Within r²SCAN+SOC, orthorhombic MoPt2 [#71] (+1.6% biaxial strain in the (100) plane) is found to have a density of states within about 0.2 eV of the Fermi level of 0.616 states/eV per atom, a mean Fermi velocity of 4.982 10⁵ m/s, an energy relative to the unstrained cell of 13.22 meV/atom and a mean in-plane stress, positive in tension of 8.589 GPa. rhombohedral PtRu [#166] (on the lattice of PtCu) was studied in r2SCAN meta-GGA, where its density of states within about 0.2 eV of the Fermi level equals 1.151 states/eV per atom, its mean Fermi velocity equals 5.369 10⁵ m/s, its Drude plasma energy (mean over directions) equals 8.998 eV, its Drude plasma energy (in the basal plane) equals 8.829 eV, its Drude plasma energy (along c) equals 9.327 eV and its resistivity times mean free path, ρλ (mean over directions) equals 3.955 10⁻¹⁶ Ω m². fluorite-type PtAl2 [Fm-3m] was studied in r2SCAN meta-GGA, where its density of states within about 0.2 eV of the Fermi level equals 0.377 states/eV per atom and its mean Fermi velocity equals 10.38 10⁵ m/s. Within vdW-DF-C09, hcp In is found to have a density of states within about 0.2 eV of the Fermi level of 0.473 states/eV per atom, a Drude plasma energy (mean over directions) of 9.752 eV, a Drude plasma energy (in the basal plane) of 9.384 eV, a Drude plasma energy (along c) of 10.45 eV, a resistivity times mean free path, ρλ (mean over directions) of 7.587 10⁻¹⁶ Ω m² and a resistivity times mean free path, ρλ (in the basal plane) of 8.145 10⁻¹⁶ Ω m². In experiments on In (I4/mmm), the plasma energy is 10.9 eV (unrestricted Drude plus two-Lorentz fit).